GLLB-SC gives natrite (Na2CO3) ((010)-plane biaxial strain: +3%, cell clamped out of plane) a conduction-band effective mass of 0.67 m₀. DFT-PBE predicts that GaAlP2 (space group No. 156) has a volume of 20.8 Å³ per atom. SCAN predicts that VPtNi (space group No. 44) (uniaxially strained by +2% along [100], zero transverse strain) has a N(E) within ~0.2 eV of EF of 0.774 states/eV per atom and an average Fermi velocity of 3.564 10⁵ m/s. DFT-PBEsol gives MnCoNi2 (space group F-43m) a formation enthalpy of 0.11 eV per atom. DFT-PBEsol predicts that K3TaO8 (space group I-42m) (+0.75% biaxial strain in the (001) plane) has an E_strain of 0.527 meV atom⁻¹ and an average in-plane stress (σxx + σyy)/2 (tensile > 0) of 0.707 GPa. revPBE predicts that Al3B3N5As (space group No. 156) (in the unit cell of Ga3B3N5As) (remark: doubtful) has a N(E) within ~0.4 eV of EF of 0.075 states/eV per atom. revTPSS gives Sn3Ge8C (space group Pm) a volume of 23.7 Å³ per atom. MS2 gives a two-dimensional crystal of TiSSe (remark: doubtful) a work function Φ of 5.46 eV. PBE+U predicts that Cr2SbO5 (space group I41/amd) has a largest on-site spin moment of 3.180 μ_B. SevenNet-l3i5 (machine-learned potential) gives CsCl-type TiRu (P = 6 GPa) a volume of 14.3 Å³ per atom. In experiments on TiRu (Pm-3m) at ambient pressure, the volume is 14.47 Å³/atom (diffraction). DFT-PBE predicts that TaCr5N6 (space group No. 187) (-3% (0001) biaxial strain) has an ε⊥ (normal to the (0001) plane) of 1.265 %. PBE+D3(BJ) predicts that HgPCl (space group No. 160) has a formation enthalpy of -0.12 eV per atom. PET-MAD-S 1.6 (machine-learned potential) gives corundum-type Ga2O3 a volume of 9.7 Å³ per atom. In experiments on Ga2O3 (C2/m), the volume is 10.44 Å³/atom (273 K, diffraction). PBE+D4 predicts that Ga2PAs (space group P3m1) has a volume of 21.3 Å³ per atom. DFT-PBEsol predicts that a sheet of LuNbS6 (-1.5% uniaxial strain in its plane, at right angles to a shortest lattice vector) has a calculated bandgap of 0.00 eV. DFT-PBEsol gives rutile HfO2 (space group No. 136) a formation enthalpy of -3.58 eV per atom. Experiment gives HfO2 (phase not stated) a formation enthalpy of -1147.7 kJ/mol. PBE+D3(BJ) predicts that SbVSe4 (space group No. 187) (+1% uniaxial strain parallel to [11-20]) has a mean lateral strain ε_lat of -0.261 %. WC gives NbCo2Pt (space group No. 123) a volume of 13.0 Å³ per atom. DFT-PBEsol predicts that MgBe4Au3 (space group No. 146) has a N(E) within ~0.2 eV of EF of 0.193 states/eV per atom. r2SCAN+rVV10 gives MoPtSe4 (space group No. 65) a calculated bandgap of 0.00 eV. MACE-MPA-0 (machine-learned potential) gives Li2MnCoAs2 (space group No. 115) (+1.2% (001) biaxial strain) an E_strain of 1.688 meV atom⁻¹ and an average in-plane stress (σxx + σyy)/2 (tensile > 0) of 1.466 GPa. SevenNet-0 (machine-learned potential) gives cubic RbGeBr3 (space group No. 221) (remark: without LO-TO splitting) a maximum zone-center phonon frequency (no LO-TO splitting) of 71 1/cm. DFT-PBEsol predicts that KTlAl2F8 (space group No. 65) has an a of 7.178 Å, a b-axis lattice constant of 7.178 Å, a c of 6.257 Å, a theoretical density of 4.629 g/cm³, a mean distance to the closest neighbouring atom of 1.980 Å and a minimum first-shell distance around K of 2.873 Å. GFN1-xTB (tight binding) predicts that BP (space group No. 194) has a volume of 15.7 Å³ per atom. Experimentally, BP (F-43m) has a volume of 11.68 Å³/atom (diffraction).